Q: What does r2SCAN+rVV10 give for Rb7CaSbTe3 (Immm)?
A: The volume per atom is 48.5 A^3/atom.

Q: What does r2SCAN+U give for Pb2ThO4 (I4/mmm)?
A: The volume per atom is 18.4 A^3/atom.

Task: estimate the DFT (r2SCAN) result for La2SiC (P2_1/m).
Answer: volume per atom 25.0 A^3/atom

Task: estimate the vdW-DF3-opt2 result for HgGa2Se2 (R-3m).
Answer: volume per atom 27.1 A^3/atom

Task: estimate the DFT (r2SCAN) result for GaTi4Se4S4 (F-43m).
Answer: volume per atom 21.4 A^3/atom

Task: estimate the r2SCANh result for Ti15Sn4WO40 (P1).
Answer: volume per atom 10.7 A^3/atom

Q: What does r2SCANh give for lithium metagermanate (Li2GeO3) (C2/m)?
A: The volume per atom is 8.3 A^3/atom.
As measured, Li2GeO3 (Cmc21) has a volume of 10.66 Å³/atom (diffraction).

Q: What does DFT (r2SCAN) give for CaGe (P2_1/c)?
A: The volume per atom is 24.5 A^3/atom.

Task: estimate the DFT (r2SCAN) result for ScHf2PtGeSi (Cmcm).
Answer: volume per atom 18.5 A^3/atom

Task: estimate the DFT (r2SCAN) result for Sr19CuIn12 (Pm).
Answer: volume per atom 38.5 A^3/atom

Q: What does DFT (r2SCAN) give for HfZrSe (P4/nmm)?
A: The volume per atom is 21.0 A^3/atom.

Q: What does PBE0 give for GdY2Sc2ZrO8(O2)2 (Cm)?
A: The volume per atom is 11.9 A^3/atom.